Simulation summary

With r²SCAN, we obtain for Pt2Al3 [P-3m1] an a of 4.208 Å and a c-axis lattice parameter of 5.188 Å. In experiments on it, a = 4.207, c = 5.173 Å (Ni2Al3 type, powder XRD with LaB6 standard).
Calculations on B1 NbC with GGA-PBEsol yield an a of 4.450 Å. When it is measured, a = 4.469 Å (face-centred cubic).
With rev-vdW-DF2, we obtain for wurtzite AlN [P63mc] an a of 3.121 Å and a c-axis lattice parameter of 5.006 Å. When it is measured, a = 3.111, c = 4.978 Å.
With MS2, we obtain for ZrS3 [P2_1/m] an a of 5.173 Å, a cell parameter along the b axis of 3.636 Å, a c-axis lattice parameter of 9.374 Å and a β of 97.39 degrees. When it is measured, a = 5.111, b = 3.618, c = 8.973 Å (powder XRD at room temperature, on the paper's own axes).
With GGA-PBE, we obtain for K3Ta2AsSe11 [Cc] an a of 15.221 Å, a cell parameter along the b axis of 13.521 Å, a c-axis lattice parameter of 10.063 Å and a β of 98.80 degrees.
Calculations on cubic perovskite TlMnCl3 [Pm-3m] with MS2 yield an a of 4.990 Å. In the lab, it shows a = 5.02 Å (G0, cubic perovskite, 330 K).
With vdW-DF3-opt2, we obtain for La3CuGeSe7 [P6_3] an a of 10.693 Å and a c-axis lattice parameter of 6.134 Å. In experiments on La3CuGeSe7 (P63), a = 10.62 Å (hexagonal).
With HSEsol, we obtain for cubic Laves phase LuAl2 [Fd-3m] an a of 7.693 Å. Measurements on it find a = 7.742 Å (powder XRD).
With B3LYP, we obtain for cubic Li2S an a of 5.721 Å. As measured, it has a = 5.71 Å (fluorite, X-ray diffraction).
With r²SCAN, we obtain for CeTe3 [Cmcm] an a of 4.418 Å, a cell parameter along the b axis of 26.576 Å and a c-axis lattice parameter of 4.419 Å. Experiment gives CeTe3 (Cmcm) b = 26.02 Å (single crystal, X-ray diffraction, on the paper's own axes).
With RPBE, we obtain for hexagonal PtSn an a of 4.215 Å and a c-axis lattice parameter of 5.543 Å. In experiments on it, a = 4.104, c = 5.436 Å (NiAs type, 298 K).
Calculations on half-Heusler HfCoSb with revPBE yield an a of 6.103 Å. In experiments on it, a = 6.04 Å.
With PBE+D3, we obtain for tetragonal LaC2 an a of 3.912 Å and a c-axis lattice parameter of 6.542 Å. Experiment gives it a = 3.94, c = 6.572 Å (body-centred tetragonal).
Calculations on rock-salt TaC [Fm-3m] with HSE yield an a of 4.449 Å. Measurements on TaC (Fm-3m) find a = 4.455 Å (cubic).
With revTPSS, we obtain for Ba2Cu3O4Cl2 [I4/mmm] an a of 5.508 Å and a c-axis lattice parameter of 14.184 Å. Experimentally, it has a = 5.517, c = 13.808 Å (diffraction).
Calculations on CePt [Cmcm] with vdW-DF-cx yield an a of 3.796 Å, a cell parameter along the b axis of 10.942 Å and a c-axis lattice parameter of 4.373 Å. As measured, CePt (Cmcm) has a = 3.884, b = 10.845, c = 4.516 Å (diffraction, on the paper's own axes).
Calculations on ε-TeI4 with GGA-PBEsol yield an a of 16.800 Å and a c-axis lattice parameter of 11.666 Å. In experiments on it, a = 16.12, c = 11.2 Å (tetragonal, X-ray diffraction).
Calculations on CeB4 [P4/mbm] with BEEF-vdW yield an a of 7.192 Å and a c-axis lattice parameter of 4.093 Å. Experimentally, it has a = 7.198, c = 4.085 Å (D1_e (ThB4 type)).
Calculations on gamma-Ni31Si12 with r²SCAN yield an a of 6.593 Å and a c-axis lattice parameter of 12.152 Å. Measurements on Ni31Si12 (P321) find a = 6.671, c = 12.288 Å (hexagonal, X-ray diffraction).
With r²SCANh, we obtain for beta-NaBH4 [P4_2/nmc] an a of 4.294 Å and a c-axis lattice parameter of 5.796 Å. Experiment gives it a = 4.354, c = 5.907 Å (tetragonal, 78 K, body-centred cell, X-ray diffraction).
Calculations on EuIr2Si2 [I4/mmm] with r²SCAN+D3 yield an a of 4.084 Å and a c-axis lattice parameter of 10.079 Å. In the lab, it shows a = 4.066, c = 10.022 Å (10 K, synchrotron powder diffraction).
With revTPSS, we obtain for lorandite (TlAsS2) an a of 6.161 Å, a cell parameter along the b axis of 11.369 Å, a c-axis lattice parameter of 12.313 Å and a β of 104.39 degrees.
With SCAN, we obtain for LaRh [Cmcm] an a of 3.970 Å, a cell parameter along the b axis of 11.445 Å and a c-axis lattice parameter of 4.121 Å.
Calculations on cubic Cu3N with vdW-DF3-opt2 yield an a of 3.803 Å. In experiments on it, a = 3.807 Å (ReO3 type).